- La$_{2}$Ni$_{3}$Rh [R-3m]: DFT (r2SCAN) plasma frequency 3.34 eV, rms Fermi velocity 3.26 ×10⁵ m/s, resistivity times mean free path 15.1 ×10⁻¹⁶ Ω m², lowest plasma frequency 3.16 eV, highest plasma frequency 3.43 eV, resistivity times mean free path along best axis 14.3 ×10⁻¹⁶ Ω m²
- CrF$_{6}$Mg [P312]: r²SCAN+U volume 11.2 Å³/atom [observed: CrF6Mg (R-3): volume = 12.29 Å³/atom (diffraction)]
- KCr4O8 [I4/m]: DFT (r2SCAN) Curie temperature 516 K, mean field temperature 839 K, Curie Weiss temperature 839 K, magnon bandwidth 297 meV [observed: Curie temperature = 180 K]
- O$_{8}$PaThV$_{2}$ [I-4]: r²SCAN+U formation energy -3.31 eV/atom
- Gd2US5 [Pnma], 155Gd Mössbauer spectrum: DFT (r2SCAN) isomer shift against a source in SmPd3 (Gd) 0.64 mm/s, quadrupole coupling (Gd) 3.57 mm/s, field gradient Vzz (Gd) 8.11 ×10²¹ V/m², field gradient's asymmetry (Gd) 0.77
- Ca2Ir3Ge4 [Cmce]: DFT (r2SCAN) states at the Fermi level 0.57 per eV per atom
- In$_{8}$Mg$_{2}$Zn [P4/mmm]: DFT (r2SCAN) colour CIELAB (L*) 95, colour CIELAB (a*) 0.00, colour CIELAB (b*) 0.00, colour CIELAB (C*) 0.00
- Bi$_{5}$MoZr$_{10}$ [I422]: DFT (r2SCAN) wavelength (dip in reflectance) 410 nm, reflectance (dip in reflectance) 42 %
- RbS$_{3}$SiTl [C2/m]: r²SCAN+rVV10 mean Bader charge (Rb) 0.84 e, mean Bader charge (Tl) 0.61 e, mean Bader charge (Si) 2.68 e, mean Bader charge (S) -1.37 e
- ZnInAlS4 [I-4]: DFT (r2SCAN) elastic constant (C16) -2.1 GPa
- AgAl$_{6}$Ga$_{5}$ [C2/m]: DFT (r2SCAN) electrons per atom (filled shells, Al 3p) 2.0, band centre from the Fermi level (filled shells, Al 3p) -4.77 eV
- AgO$_{12}$Pu$_{4}$ [P-1]: r²SCAN+U mean Bader charge (Ag) 1.17 e, mean Bader charge (Pu) 2.65 e, mean Bader charge (O) -0.98 e
- CdCoDy$_{4}$ [F-43m]: DFT (r2SCAN) unscreened plasma energy of free electrons 1.77 eV, lowest plasmon 12.33 eV, sunlight absorbed by an opaque piece 41 %, daylight through a 10 nm film 21 %, mean interband ε2 from 800 to 2500 nm 42
- As$_{2}$SbSc$_{4}$Se [P2/m]: DFT (r2SCAN) interband ε2 (3 eV) 12, interband ε2 (5 eV) 8.3
- CoLi$_{8}$O$_{6}$ [P6$_{3}$cm]: r²SCAN+U electron mass (in the ab plane) 40 m_e, electron mass (along c) 43 m_e
- Ba2LaCr2TaO8 [P4/mmm]: r²SCAN+U shifted to the HSE06 gap calculated onset above band gap 2.01 eV, onset of direct absorption at 10 per μm 3.34 eV, direct absorption at 589 nm 0.017 per μm, efficiency of an ideal solar cell 0.5 μm thick by direct absorption 1.4 %